Computed values

When Mg2MnSe3 in C2/m (+1% biaxial strain in the (100) plane) is calculated with LDA, the net magnetic moment is 0.00 μB/atom.
When Mn5FeSn2 in Amm2 (on the lattice of Mn5FeGe2) is calculated with r2SCAN, the net magnetic moment is 2.36 μB/atom.
When the Hf-V compound HfV in P6̄m2 (at a pressure of 10 GPa) is calculated with LDA (VWN), the net magnetic moment is 0.37 μB/atom.
We ran PBEsol on Eu2InAl3 in R-3m and found that its net magnetic moment is 2.33 μB/atom.
We ran PBE on the Fe-Mo compound FeMo₇ in Im3̄m and found that its net magnetic moment is 0.24 μB/atom.
When the Fe-Co-Pt-Ni compound FeCo₃PtNi₃ in Pmm2 (uniaxially strained by -1.2% along [010]) is calculated with PBEsol, the net magnetic moment is 1.25 μB/atom.
When TaNbCo4 in R-3m (spins ferromagnetic) is calculated with LDA, the net magnetic moment is 0.00 μB/atom.
We ran LDA on CrNiAs₂Se₆ in C2 and found that its net magnetic moment is 0.20 μB/atom.
We ran PBE on the K-Co-Pb compound K₄Co₇Pb₂ in R3̄m and found that its net magnetic moment is 0.00 μB/atom.
When tetrataenite (NiFe) (P4/mmm starting geometry) is calculated with PBEsol, the net magnetic moment is 1.63 μB/atom. Experimentally, Fe0.5Ni0.5 (alloy, Fm-3m) has a saturation moment per atom of 1.69 μB (experimental value quoted from Swartzendruber et al.).
When the Mo-Li compound MoLi₇ in Fm3̄m is calculated with PBE, the net magnetic moment is 0.41 μB/atom.
When TlCuMnN₂ (thallium copper manganese nitride) in P4̄m2 is calculated with HSE06, the net magnetic moment is 0.55 μB/atom.
We ran optB88-vdW on the Co-Cu-Ni compound CoCuNi in P3m1 (in the unit cell of CoPdNi) and found that its net magnetic moment is 0.74 μB/atom.
When the Cu-Co-Pt compound Cu₂Co₃Pt in Cmmm is calculated with SCAN, the net magnetic moment is 1.02 μB/atom.
We ran rSCAN on cubic LaCoO3 in Pm-3m (at 3 GPa) and found that its net magnetic moment is 0.00 μB/atom. In experiments on LaCoO3 (perovskite, pseudocubic), the saturation moment per atom is 0.7 μB (10 K, per Co, at 25 kOe in plane; epitaxial film, tensile-strained on SrTiO3/Si(100), SQUID magnetometry).
When RhCo in R-3m (-3% biaxial strain in the (11-20) plane) is calculated with PBEsol, the net magnetic moment is 0.84 μB/atom.
When thortveitite-type Mn₂V₂O₇ (uniaxially strained by -1.2% along [010]) is calculated with SCAN, the net magnetic moment is 0.91 μB/atom.
We ran HSEsol on BaSrMnWO₆ in F4̄3m and found that its net magnetic moment is 0.50 μB/atom.
When Fe3PtB2 in Fmm2 is calculated with TPSS, the net magnetic moment is 1.17 μB/atom.
We ran SCAN on Fe₆SnAs (iron tin arsenide) in P6̄m2 and found that its net magnetic moment is 1.99 μB/atom.
We ran r2SCAN on MnNiAlO4 in Imma and found that its net magnetic moment is 0.86 μB/atom.
When the Co-Pd compound CoPd in Pm3̄m is calculated with RPBE, the net magnetic moment is 1.13 μB/atom. When CoPd (Fm-3m) is measured, the saturation moment per atom is 1.16 μB (extrapolated to 0 K and infinite field, magnetic induction).
When FeNi₃B₃ (iron nickel boride) in Cc is calculated with PBE, the net magnetic moment is 0.18 μB/atom.
We ran LDA on Cr₅Te₈ (chromium telluride) in P3̄m1 (at a pressure of 2 GPa) and found that its net magnetic moment is 1.09 μB/atom. Experimentally, CrTe1.6 (alloy, C2/m) at ambient pressure has a saturation moment per atom of 0.9231 μB (saturation magnetization).